formula  space group  case  method  result  experiment
GdCuAl4Ge2  R-3m  -  r2SCAN  E_f -0.41 eV per atom  -
NbMo2C2  R-3m  -  r2SCAN  atomic volume 12.0 Å³/atom  -
beta-TaNO  -  +2.25% shear strain between [001] and [010]  r2SCAN+rVV10  calculated Eg (direct) 2.540 eV  unstrained TaNO (P21/c): smallest direct gap 2.67 eV (powder, optical)
TiTaRu3Al3  Pmm2  -  OFR2  E_f -0.41 eV per atom  -
Cr3W3Ge2  R32  -  PBEsol  lowest optical-branch frequency at the BZ center (negative for an imaginary mode) 129.3 cm^-1  -
Sn3Ge2Si7  Cm  -1.2% uniaxial strain along [001]  GFN1-xTB (tight binding)  atomic volume 24.2 Å³/atom  -
Mn2Co3Si  P63/mmc  -  MACE-MPA-0 (machine-learned potential)  C44 68.47 GPa; Hill-averaged Poisson ratio 0.278; polycrystalline longitudinal elastic wave velocity vl 5.892 km s⁻¹; polycrystalline transverse sound velocity 3.265 km s⁻¹; θD from the mean sound velocity 476.5 K  -
SnSb4Se7  P-3m1  -  LDA  E_f -0.29 eV per atom  -